DFT results

Cu3AsS4 [P-43m, No. 215] (+0.8% isotropic strain within the (001) plane) was studied in r2SCAN meta-GGA, where its average volume per atom equals 18.3 Å³ per atom. As measured, unstrained Cu3AsS4 (Pmn21) has a volume of 18.46 Å³/atom (diffraction).

Within HSE06 hybrid DFT, Sn4Ag3 [R-3m, No. 166] is found to have an average volume per atom of 24.2 Å³ per atom.

α-Bi (+1.6% isotropic strain within the (11-20) plane) was studied in mBEEF, where its average volume per atom equals 35.5 Å³ per atom. In the lab, unstrained Bi (R-3m) shows a volume of 35.38 Å³/atom (diffraction).

Within MACE-MPA-0 (machine-learned potential), Na2KRbS2 [P4mm, No. 99] is found to have an average volume per atom of 27.6 Å³ per atom.

Within DFT-LDA, NiAsSe [Pmn2_1, No. 31] is found to have an average volume per atom of 16.2 Å³ per atom. As measured, NiAsSe (P213) has a volume of 16.66 Å³/atom (diffraction).

CdZn5S4Te2 [Cm, No. 8] was studied in r2SCAN meta-GGA, where its average volume per atom equals 23.2 Å³ per atom.

AlIn2N3 [P3m1, No. 156] (under 10 GPa) was studied in DFT (PBEsol), where its average volume per atom equals 13.0 Å³ per atom.

NiMg2N2 [C2/m, No. 12] (-1.5% isotropic strain within the (001) plane) was studied in DFT (PBEsol), where its average volume per atom equals 11.5 Å³ per atom.

Ge2SiC [P-4m2] (at 6 GPa) was studied in DFT (PBEsol), where its average volume per atom equals 15.5 Å³ per atom.

MnTe [Cmc2_1, No. 36] (-1.2% isotropic strain within the (100) plane) was studied in r2SCAN meta-GGA, where its average volume per atom equals 31.2 Å³ per atom. In the lab, unstrained MnTe (P63/mmc) shows a volume of 24.89 Å³/atom (diffraction).

PdSe2 [P2_1/c, No. 14] (-1% isotropic strain within the (001) plane) was studied in r2SCAN+rVV10, where its average volume per atom equals 21.8 Å³ per atom. Experimentally, unstrained PdSe2 (Pbca) has a volume of 21.20 Å³/atom (diffraction).

Within vdW-DF2, AlGaSe2 [P-6m2, No. 187] is found to have an average volume per atom of 27.8 Å³ per atom.